DFT results

VPd2Au2 (I4/mmm) / PET-OMat-S (machine-learned potential) / isotropic shear modulus μ (Hill approximation): 41.08 GPa / VRH Young's modulus: 112.8 GPa / C11: 228.4 GPa / C12: 87.76 GPa / C13: 124.8 GPa / C33: 193.9 GPa
rhombohedral Sr4N2HBr (R-3m), neutral H vacancy defect, supercell size: 32 atoms, reference: pure elements / HSE06 (remark: doubtful: it includes the strain energy of another functional's geometry) / E_f: 1.11 eV
orthorhombic barium zirconate (BaZrO3) (Imma) / MACE-MPA-0 (machine-learned potential) / mean atomic volume: 15.4 A^3/atom [measured: BaZrO3 (Pm-3m): volume = 14.73 Å³/atom (diffraction)]
rhombohedral RhKF6 (R-3m) / SevenNet-l3i5 (machine-learned potential) / isotropic shear modulus μ (Hill approximation): 3.27 GPa / VRH Young's modulus: 9.18 GPa / C11: 24.26 GPa / C12: 15.05 GPa / C13: 7.98 GPa / C33: 30.49 GPa
monoclinic WMo2Nb2Ta (C2/m) / r2SCAN / formation enthalpy: -0.08 eV per atom
orthorhombic AlWO4 (Cmmm), (100) surface, 9.5 Å thin film / WC / density of states within about 0.2 eV of the Fermi energy: 0.304 states/eV per atom
rhombohedral ScYN2 (R-3m), (10-10) surface, 5.7 Å thin film / r2SCAN+SOC / work function: 3.38 eV
tetragonal OsYRa2O6 (I4/mmm), neutral Y-on-Os antisite defect, cell size N_atoms = 40 / r2SCAN (remark: not the ground state) / net spin magnetization integrated over the cell: 7 μB / largest local magnetic moment (spin contribution): 1.224 μB